First-principles data

## B2AsP in I-42d
DFT-r2SCAN results
atomic volume: 12.6 A^3/atom

## Li16Zn8Al16Se37S2 in P1
r2SCAN+rVV10 results
atomic volume: 22.6 A^3/atom

## Zn2Fe3RhO8 in R-3m
r2SCAN+U results
atomic volume: 10.8 A^3/atom

## Mg26SiTe27 in R3m
DFT-r2SCAN results
atomic volume: 33.6 A^3/atom

## K3Na(SO4)2 in P-3m1
DFT-r2SCAN results
atomic volume: 14.4 A^3/atom
expt.: volume = 14.59 Å³/atom (diffraction)

## MgAuGa in P-62m
DFT-r2SCAN results
atomic volume: 17.7 A^3/atom
expt.: volume = 17.62 Å³/atom (296 K, diffraction)

## TaNiAs in Pnma
DFT-r2SCAN results
atomic volume: 14.0 A^3/atom

## Zr4NbMo12SbO48 in P3
r2SCAN+rVV10 results
atomic volume: 15.1 A^3/atom

## K3Mo4O12 in R-3
r2SCAN+U results
atomic volume: 17.9 A^3/atom

## Rb3BO3 in Cmcm
DFT-r2SCAN results
atomic volume: 22.5 A^3/atom

## HoAsO4 in I4_1/a
r2SCAN+rVV10 results
atomic volume: 11.3 A^3/atom

## Ag12Ti5SnS18 in P3
r2SCAN+rVV10 results
atomic volume: 19.8 A^3/atom

## Ag3Sn5P6 in I-43m
r2SCANh results
atomic volume: 23.2 A^3/atom

## CuAl3TeS4 in C2
DFT-r2SCAN results
atomic volume: 21.8 A^3/atom

## ZrIr2Zn in Cmcm
DFT-r2SCAN results
atomic volume: 15.6 A^3/atom

## SiP in Cmc2_1
DFT-HSE06 results
atomic volume: 23.3 A^3/atom
expt.: volume = 20.64 Å³/atom (293 K, diffraction)

## Y7TiGeW7O32 in P1
r2SCAN+U results
atomic volume: 12.5 A^3/atom

## ZnInS2Cl in P-4
DFT-HSE06 results
atomic volume: 25.4 A^3/atom

## NaZr3Nb6N6S6 in P-31m
DFT-r2SCAN results
atomic volume: 15.6 A^3/atom

## TiV19O20 in P-1
r2SCAN+U results
atomic volume: 10.2 A^3/atom

## LiPt2Be in Fm-3m
DFT-r2SCAN results
atomic volume: 11.6 A^3/atom

## ordered SrZnSn0.5Si0.5 in Pmmn
DFT-r2SCAN results
atomic volume: 26.0 A^3/atom

## BaSr3HfTiO8 in Amm2
DFT-r2SCAN results
atomic volume: 14.8 A^3/atom

## Pb3CdBr8 in P6_3mc
HSE06+D3 results
atomic volume: 34.3 A^3/atom